rock-salt MgS (Fm-3m) by r²SCAN+D4 => volume per atom 17 Å³/atom; vs lab value: volume = 17.61 Å³/atom (diffraction)
Co4PtMn3 (R3m) by r2SCAN meta-GGA (remark: doubtful) => volume per atom 13 Å³/atom
TaMoFe4 (P-3m1), -1.2% biaxial strain in the (0001) plane by EAM (force field) => volume per atom 13 Å³/atom
FrCs3H4O4 (P1), P1 order with 50% unlike pairs by PET-MAD-S 1.6 (machine-learned potential) => volume per atom 19 Å³/atom
Cs2CaMn2Te4 (C2/m), +2.4% biaxial strain in the (010) plane by DFT (PBEsol) => volume per atom 36 Å³/atom
FeCo2Ni9 (P4/mmm), at 4 GPa by DFT-LDA => volume per atom 10 Å³/atom
ordered InSb0.6As0.4 (C2) by PET-OMat-S (machine-learned potential) => volume per atom 34 Å³/atom
C10H6As4Te4 (Fmmm) by rVV10 => volume per atom 19 Å³/atom
Zr5Te4 (I4/m), -3% biaxial strain in the (001) plane by DFT (PBEsol) => volume per atom 23 Å³/atom; vs lab value: unstrained Zr5Te4 (I4/m): volume = 24.74 Å³/atom (293 K, diffraction)
RbCd4P2Bi (R-3m) by r2SCAN meta-GGA => volume per atom 28 Å³/atom
In3B2As5 (Imm2) by PET-OMAD-S (machine-learned potential) => volume per atom 21 Å³/atom
MgSn2O3 (C2/m), -1% biaxial strain in the (001) plane by PET-MAD-S 1.6+D3(BJ) (machine-learned potential) => volume per atom 16 Å³/atom